Calculated properties

r2SCAN+U run on Fe11V2O4(PO4)7 (P1) finished: formation energy = -2.16 eV/atom
r2SCAN+rVV10 run on Ge3AsTe4 (Imm2) finished: formation energy = 0.03 eV/atom
r2SCAN+rVV10 run on KNbSe2 (P21/m) finished: volume = 23.0 Å³/atom; vs measured: KNbSe2 (P63/mmc): volume 22.34 Å³/atom (diffraction)
r2SCAN+rVV10 run on ordered Sn0.125Ge0.75Si0.125 (P-42m) finished: bulk modulus = 71 GPa
DFT-r2SCAN run on ordered Mg0.6Zn0.4O (C2/m) finished: shear modulus = 106 GPa, Young's modulus = 265 GPa
DFT-r2SCAN run on Ti2W2AlC3(10-10) slab (P63/mmc) finished: work function = 4.06 eV
DD-r2SCANH with spin-orbit coupling run on NaLaTe2 (R-3m) finished: calculated band gap = 2.22 eV
DFT-r2SCAN run on Tl5Ir3O14 (R-3m) finished: density = 10.80 g/cm³, energy above competing phases = 1 meV/atom, cohesive energy = 4.12 eV/atom, states at Fermi level = 0.26 per eV per atom